DFT results

Q: What does hybrid DFT (HSE06) give for Pt2CuB [Imma, no. 74]?
A: The ΔH<sub>f</sub> is -0.13 eV per atom.

Q: What does HSEsol give for CsZn4P3 [P4/mmm] (uniaxially strained by +2.4% along [001], zero transverse strain)?
A: The calculated E<sub>g</sub>^dir is 0.888 eV.

Q: What does GFN1-xTB (tight binding) give for Sn5Si2C [P3m1] (at 4 GPa)?
A: The average volume per atom is 23.4 Å^3/atom.

Q: What does RPA@r2SCAN give for Ti<sub>4</sub>N [Cmmm]?
A: The ΔH<sub>f</sub> is -0.77 eV per atom.

Q: What does DFT (PBEsol) give for GeSi<sub>2</sub> [Fddd]?
A: The theoretical density is 4.465 g/cm³, the avg. NN distance r<sub>NN</sub> is 2.590 Å, the lattice parameter along the a axis is 5.259 Å, the lattice constant b is 7.950 Å, the unit-cell parameter c is 9.165 Å and the average distance from the Ge site to its 10 nearest neighbors is 2.805 Å.

Task: estimate the DFT (r2SCAN) result for ordered Ba<sub>0.8</sub>Sr<sub>0.2</sub>O [I4/m] (remark: doubtful: two programs disagree under PBEsol).
Answer: ε(0) 51.3

Q: What does MACE-MPA-0 (machine-learned potential) give for PbMgSnSe<sub>3</sub> [Imm2] (remark: without LO-TO splitting)?
A: The ω<sub>max</sub>(Γ) is 193 cm^-1.

Q: What does SevenNet-l3i5+D3(BJ) (machine-learned potential) give for LiRuF<sub>6</sub> [P312] (+2.4% biaxial strain in the (0001) plane, other dimensions held)?
A: The ΔE vs. the undeformed cell is 2.766 meV/atom and the mean in-plane stress (negative in compression) is 1.423 GPa.

Q: What does hybrid DFT (HSE06) give for KTlI<sub>2</sub> [R3m] (+3% uniaxial strain along [11-20])?
A: The lowest optical-branch frequency at the BZ center (negative for an imaginary mode) is 33.40 cm^-1.

Task: estimate the DFT (r2SCAN) result for RhRuAl<sub>2</sub> [Fm-3m] (on the lattice of RhCoAl2) (remark: without LO-TO splitting).
Answer: ω<sub>max</sub>(Γ) 387 cm^-1

Task: estimate the DFT (PBEsol) result for Ti2IrSi3 [P4/mmm] (on the lattice of Ru2IrSi3).
Answer: product of resistivity and electron mean free path along the c direction 14.27 10⁻¹⁶ Ω m²

Q: What does DFT (PBEsol) give for CoSnSi [F-43m] (remark: without LO-TO splitting)?
A: The ω<sub>max</sub>(Γ) is 240 cm^-1.

Task: estimate the DFT (PBEsol) result for Ba<sub>2</sub>CaTaO<sub>6</sub> [C2/m].
Answer: ΔH<sub>f</sub> -2.88 eV per atom

Task: estimate the DFT (r2SCAN) result for CaPdO<sub>3</sub> [P6<sub>3</sub>22].
Answer: calculated E<sub>g</sub> 1.95 eV

Q: What does hybrid DFT (HSE06) give for NiCoAl [Cmcm] (remark: doubtful)?
A: The lowest optical-branch frequency at the BZ center (negative for an imaginary mode) is 97.85 cm^-1.

Q: What does DFT (r2SCAN) give for NiAs<sub>2</sub> [Pnnm] (on the lattice of NiP2)?
A: The EPC constant λ is 0.185 and the average distance an electron travels between collisions at 300 K is 17.39 nm.

Q: What does r2SCAN+rVV10 give for Fe5Co3 [R32]?
A: The near-Fermi-level density of states (DOS, window half-width ≈ 0.2 eV) is 0.325 states/eV per atom, the spin polarization P close to the Fermi level is -23.80 % and the maximum local spin moment is 2.887 Bohr magnetons.

Task: estimate the MVS result for Mg<sub>2</sub>YNbO<sub>6</sub> [R3] (on the lattice of Mg2ScNbO6).
Answer: calculated E<sub>g</sub>^dir 4.454 eV

Task: estimate the DFT (PBEsol) result for YNiZn<sub>4</sub> [P-6m2].
Answer: bulk modulus B 107 GPa

Q: What does AM05 give for NbPtAg4 [F-43m]?
A: The ΔH<sub>f</sub> is 0.33 eV per atom.

Task: estimate the DFT (LDA) result for PbCd<sub>3</sub>Se<sub>3</sub>Te [Pmm2].
Answer: calculated E<sub>g</sub> 1.11 eV

Q: What does PET-OMAD-S (machine-learned potential) give for Sc<sub>3</sub>InYN<sub>5</sub> [R3m]?
A: The bulk modulus B is 184 GPa.

Q: What does hybrid DFT (HSE06) give for Ga4P3Sb [I-42m]?
A: The calculated E<sub>g</sub> is 1.62 eV.

Task: estimate the DFT (PBEsol) result for WNbSiN [Pmm2].
Answer: calculated E<sub>g</sub> 0.00 eV

Q: What does DFT (r2SCAN) give for LaCuSi<sub>3</sub> [Fmm2]?
A: The average volume per atom is 17.8 Å^3/atom.

Task: estimate the DFT (PBEsol) result for Ta4GeSi [I422] (on the lattice of Hf4GeSi).
Answer: product of resistivity and electron mean free path along the c direction 13.92 10⁻¹⁶ Ω m²

Task: estimate the PET-OMat-S (machine-learned potential) result for KRhF6 [R-3] (at 5 GPa) (remark: without LO-TO splitting).
Answer: ω<sub>max</sub>(Γ) 625 cm^-1

Task: estimate the DFT (r2SCAN) result for GaAlNP [P3m1] (+3% uniaxial strain along [0001]).
Answer: lattice parameter along the a axis 3.490 Å, unit-cell parameter c 5.973 Å, theoretical density 3.734 g/cm³, avg. NN distance r<sub>NN</sub> 2.049 Å, shortest P–X distance (X in the first shell) 2.274 Å and maximum first-shell bond length around phosphorus 2.388 Å

Task: estimate the r2SCAN+D3(BJ) result for BBr<sub>3</sub> [P6<sub>3</sub>/m] (at 1 GPa).
Answer: average volume per atom 27.7 Å^3/atom
In experiments on BBr3 (P63/m) at ambient pressure, the volume is 30.65 Å³/atom (diffraction).

Task: estimate the DFT (PBEsol) result for Ta<sub>2</sub>Nb<sub>2</sub>CN [P3m1] (+2% biaxial strain in the (0001) plane).
Answer: lowest optical-branch frequency at the BZ center (negative for an imaginary mode) 70.91 cm^-1

Task: estimate the vdW-DF2 result for Mg<sub>2</sub>RuGa [P6<sub>3</sub>/mmc].
Answer: near-Fermi-level density of states (DOS, window half-width ≈ 0.2 eV) 0.519 states/eV per atom

Task: estimate the DFT (r2SCAN) result for Ni<sub>3</sub>PtAs<sub>8</sub> [R-3].
Answer: average volume per atom 16.4 Å^3/atom